DFT results

According to DFT-LDA, Pd$_2$HfTe$_4$Se$_2$ in P3m1, No. 156 (ε$_{biax}$ = -1.6% in the (0001) plane) has a mean density of states in a window of roughly ±0.2 eV centred on E$_F$ of 0.487 states/eV per atom. At the SevenNet-0 (machine-learned potential) level, L10 FeNi (+1.6% [001] uniaxial strain, lateral dimensions fixed) shows a strain energy of 2.073 meV/atom and an axial stress under uniaxial loading (tensile positive) of 3.623 GPa. At the SevenNet-l3i5 (machine-learned potential) level, V$_2$InC (vanadium indium carbide) in P6$_3$/mmc, No. 194 (ε$_{biax}$ = -1.5% in the (0001) plane) shows a strain energy of 4.936 meV/atom and a direction-averaged in-plane stress σ$_{ip}$ (positive for tension) of -4.007 GPa. According to DFT (PBE), InBNAs in P3m1, No. 156 has a volume of 15.3 A^3/atom. According to DFT (PBEsol), cubic perovskite potassium manganese trifluoride (+2% biaxial strain in (001), no Poisson relaxation) has a net spin moment of 0.00 Bohr magnetons per atom. As measured, ZrGeO4 (I41/a) has a volume of 10.41 Å³/atom (diffraction). At the DFT-LDA level, zirconium germanate (ZrGeO$_4$) in Cmmm, No. 65 shows a volume of 10.9 A^3/atom. Measurements on MgGeO3 (phase not stated) find a formation enthalpy of -1208.3 kJ/mol (298 K). According to DFT (PBE), magnesium metagermanate (MgGeO$_3$) in R32, No. 155 (remark: doubtful: it includes the strain energy of another functional's geometry) has a formation energy of -2.04 eV per atom. At the HSE06@PBE level, a 2D sheet of gallium(II) sulfide (GaS) (fixed GaSe cell) shows a valence band maximum below the vacuum level of 6.55 eV.